- CuCaTeF (P4/nmm, #129), biaxially strained by -1.5% in the (001) plane: GGA-PBEsol V/N 18 Å³/atom
- Ga3Al3P2Sb4 (P3m1): GAM V/N 27 Å³/atom
- HfSi2 (P6222): optB88-vdW V/N 16 Å³/atom; vs measured: HfSi2 (Cmcm): volume 16.23 Å³/atom (diffraction)
- zinc monoselenide (P6_3mc, #186): GGA-PBEsol V/N 22 Å³/atom; vs measured: ZnSe (F-43m): volume 22.76 Å³/atom (diffraction)
- mercury monoxide (P6_3mc, #186): GGA-PBEsol V/N 17 Å³/atom; vs measured: HgO (Imm2): volume 16.13 Å³/atom (diffraction)
- carborundum (P4_2/mnm, #136), uniaxial strain ε = -1% along [100]: r²SCAN+D4 V/N 11 Å³/atom; vs measured: unstrained SiC (R3m): volume 10.35 Å³/atom (diffraction)
- TiSi5C6 (P3m1, #156): GGA-PBEsol V/N 11 Å³/atom
- Sn2CdPbTe4 (P2/m, #10): MACE-MPA-0 (machine-learned potential) V/N 32 Å³/atom
- Cu2LiSi (Fm-3m, #225), at 15 GPa: GGA-PBEsol V/N 10 Å³/atom; vs measured: Cu2LiSi (Fm-3m) at ambient pressure: volume 12.04 Å³/atom (diffraction)
- AsS2 (C2/m, #12): r²SCAN+D3(BJ) V/N 21 Å³/atom
- Pt2LaSrSb2 (P-3m1, #164): GGA-PBEsol V/N 26 Å³/atom
- Fr2AsCl5 (I4mm, #107), biaxially strained by +0.75% in the (001) plane: r²SCAN V/N 37 Å³/atom
- ordered Si0.5Ge0.375Sn0.125 (R3m, #160): PET-OMat-S (machine-learned potential) V/N 23 Å³/atom
- IrGe2 (I4/mcm): r²SCAN V/N 16 Å³/atom
- Al2Zn3Se6 (R3, #146): SevenNet-0 (machine-learned potential) V/N 25 Å³/atom
- CuGaS2 (Cc): LDA V/N 18 Å³/atom; vs measured: CuGaS2 (I-42d): volume 18.72 Å³/atom (diffraction)